[r2SCAN+rVV10] rubidium thallium selenide Rb₅TlSe₄ (Pmmn): V/N = 42.5 A^3/atom
[r2SCAN+rVV10] zirconium molybdenum nitride Zr₇MoN₈ (Fm-3m): V/N = 11.7 A^3/atom
[r²SCAN] ordered Mg₀.₇₅Cd₀.₁₂₅Zn₀.₁₂₅O (P4/mmm): V/N = 10.0 A^3/atom
[r²SCAN] Ag2CdSnSeS3 (Pc): V/N = 25.4 A^3/atom
[r2SCAN+U] YCrB₂O₆ (R-3): V/N = 10.2 A^3/atom
[r²SCAN] yttrium bismuth chromium oxide Y₁₆Bi₁₅CrO₄₈ (P1): V/N = 15.9 A^3/atom
[HSE06] strontium palladium fluoride SrPdF₄ (I4/mcm): V/N = 15.3 A^3/atom
[r²SCAN] ilmenite NaBiO3 (R-3): V/N = 14.3 A^3/atom [observed: volume 14.30 Å³/atom (diffraction)]
[r²SCAN] hafnium zirconium nitride HfZrN (Pmn2₁): V/N = 15.8 A^3/atom
[r²SCAN] Cu7Cd4Ge (P-1): V/N = 14.7 A^3/atom
[r2SCAN+rVV10] yttrium gallium carbide Y₃GaC (Pm-3m): V/N = 22.7 A^3/atom
[r2SCAN+rVV10] BiPtTe (P213): V/N = 25.0 A^3/atom
[r²SCAN] calcium silver silicide Ca₂AgSi₃ (Fmmm): V/N = 21.5 A^3/atom [observed: volume 21.55 Å³/atom (diffraction)]
[r²SCAN] intermetallic NbW₄ (R-3m): V/N = 16.2 A^3/atom
[r²SCAN] Sr16YSc31O64 (Cm): V/N = 12.7 A^3/atom
[r2SCAN+U] yttrium copper oxide YCu₂O₄ (C2/c): V/N = 10.9 A^3/atom
[r²SCAN] cobalt hydride Co₃H (P6₃/mmc): V/N = 8.4 A^3/atom
[r2SCAN+rVV10] CdSe₂O₅ (C2/c): V/N = 14.7 A^3/atom [observed: volume 14.89 Å³/atom (298 K, diffraction)]
[r²SCAN] intermetallic Cu₃Ag (P4/nmm), no spin: V/N = 12.9 A^3/atom
[r²SCAN] TaGe₂ (tantalum digermanide) (P6₂22): V/N = 16.0 A^3/atom [observed: volume 15.79 Å³/atom (diffraction)]
[r²SCAN] MgNb₂O₆ (magnesium metaniobate) (P4₂/mnm): V/N = 11.4 A^3/atom [observed: MgNb2O6 (Pbcn): volume 11.31 Å³/atom (diffraction)]
[r²SCAN] Cu2InAlS4 (I-4): V/N = 19.7 A^3/atom
[r²SCAN] europium germanide Eu₃Ge₅ (P-62m): V/N = 24.4 A^3/atom
[r²SCAN] CeCuAgIn (F-43m): V/N = 21.1 A^3/atom
[r2SCAN+rVV10] ordered Hg₀.₄Cd₀.₆Te₀.₂Se₀.₈ (Imm2): V/N = 29.8 A^3/atom
[r²SCAN] intermetallic HfTiCu (P4/nmm): V/N = 16.8 A^3/atom
[HSE06] lanarkite-type lead oxymolybdate: V/N = 18.1 A^3/atom [observed: volume 16.98 Å³/atom (diffraction)]
[r²SCAN] Y3TaN4 (Cmmm): V/N = 13.2 A^3/atom
[r2SCAN+rVV10] bismuth nickel selenide BiNiSe (P2₁3): V/N = 19.8 A^3/atom
[r²SCAN] intermetallic ThCo₂Ni₃ (P6/mmm): V/N = 13.7 A^3/atom
[HSE06] Th₂AsON (P3m1): V/N = 19.7 A^3/atom
[PBEsol] barium hafnium tungsten oxide Ba₁₆Hf₇WO₃₂ (P4/mmm): V/N = 16.3 A^3/atom